When WSeTe in P-3m1 (C2/m order with 10% unlike pairs) is calculated with PET-OMAD-S+D3(BJ) (machine-learned potential), the volume is 20.9 Å³/atom. We ran PET-OMAD-S+D3(BJ) (machine-learned potential) on BeHgMgS3 in P3m1 and found that its volume is 19.8 Å³/atom. We ran EAM (force field) on Ti2Pt3Ni3 in Pmmm and found that its volume is 13.7 Å³/atom. We ran MACE-MPA-0 (machine-learned potential) on ReUB3 in P6_3/mmc (+2.4% uniaxial strain along [11-20]) and found that its volume is 11.6 Å³/atom. In the lab, unstrained ReUB3 (P63/mmc) shows a volume of 11.40 Å³/atom (diffraction). We ran PET-OMAD-S (machine-learned potential) on LiNaK4B2P4 in Cm (at 2 GPa) and found that its volume is 23.3 Å³/atom. We ran PBEsol on Pt8Hf in I4/mmm and found that its volume is 15.3 Å³/atom. We ran BLYP on BiPb3O6 in R-3 and found that its volume is 17.7 Å³/atom. When CuMoTi6 in Cmmm is calculated with r²SCAN+SOC, the volume is 16.1 Å³/atom. We ran optB86b-vdW on NiSi in Pmmn and found that its volume is 11.6 Å³/atom. As measured, NiSi (Pnma) has a volume of 12.15 Å³/atom (diffraction). We ran N12 on Pb4Ni3 in C2/m and found that its volume is 19.7 Å³/atom. We ran PBEsol on In5Ag in I4/mcm (at 2 GPa) and found that its volume is 23.4 Å³/atom. We ran PBEsol on Li4Au5 in I4/mmm and found that its volume is 15.8 Å³/atom. We ran PET-OMat-S (machine-learned potential) on Co5RuMoW in P1 and found that its volume is 12.0 Å³/atom. When Pt5Pd2Fe in I4/mmm (at 1.5 GPa) is calculated with CHGNet 0.3.0 (machine-learned potential), the volume is 15.0 Å³/atom. When YIn3AlN5 in R3m is calculated with HSE06, the volume is 15.0 Å³/atom. We ran r²SCAN on BiAgCa in P6_3/mmc and found that its volume is 27.3 Å³/atom.